DFT results

## CsLaP4O12 (space group P21)
rVV10 results
average volume per atom: 16.6 Å³/atom
observed: volume 16.23 Å³/atom (293 K, diffraction)

## CaFeSi2O6 (space group C2/c)
HSE06+D3 results
formation energy per atom: -2.83 eV per atom
observed: formation enthalpy -2838.8 kJ/mol (hedenbergite, 298 K)

## cubic C (space group #227)
DFT-PBE results
lattice parameter along the a axis: 3.572 Å
observed: a = 3.567 Å (diamond, 298 K, natural specimen, X-ray diffraction)

## monoclinic EuK2Se5Si (space group #14)
DFT (LDA) results
remark: in its own antiferromagnetic order
magnetic moment per atom: 0.00 μB per atom

## cubic RuSe2
DFT-PBEsol results
lattice parameter along the a axis: 5.917 Å
observed: a = 5.934 Å (diffraction)

## body-centered cubic Ta
RPBE results
magnetic moment per atom: 0.00 μB per atom

## tetragonal Cu2O5S2Sc2Sr3 (space group #139), at the r2SCAN geometry
an optimally tuned hybrid with spin-orbit coupling results
calculated minimum vertical gap between the valence and conduction bands: 3.62 eV
observed: band gap 3.11 eV (powder, diffuse reflectance)

## cubic Ba2O6TaY (space group #225)
B3LYP results
average volume per atom: 15.5 Å³/atom

## cubic EuF2
vdW-DF3-opt2 results
calculated bandgap energy: 0.00 eV

## orthorhombic NaO5V2 (space group #59)
B3LYP results
calculated bandgap energy: 1.91 eV
observed: optical gap 0.9 eV (single crystal, 300 K, ellipsometry)

## InI (space group Cmcm)
LAK results
calculated bandgap energy: 2.17 eV

## ottemannite S3Sn2 (space group #62)
revPBE results
remark: it relaxed far from the starting structure
formation energy per atom: -0.37 eV per atom
observed: formation enthalpy -63 kcal/mol (298 K)

## cubic Al5Er3O12 (space group #230)
rev-vdW-DF2 results
compressional wave velocity vp: 7.17 km s⁻¹
shear wave velocity: 4.13 km s⁻¹
Debye temperature θD: 619 K
observed: Debye temperature 630 K

## MnV2O4 (space group Fd-3m)
DFT-PBEsol results
effective isotropic shear modulus μ: 37.4 GPa
E_iso: 105 GPa
polycrystalline Poisson's ratio ν: 0.401
elastic stiffness constant C11: 233 GPa
elastic stiffness constant C12: 150 GPa
elastic stiffness constant C13: 150 GPa

## orpiment (As2S3) (space group P21/c), on the r2SCAN+rVV10 structure
G0W0 from HSE06 results
calculated bandgap energy: 3.20 eV
observed: band gap 2.5 eV (monoclinic)

## orthorhombic Br3CsPb
DFT (r2SCAN) results
formation energy per atom: -1.50 eV per atom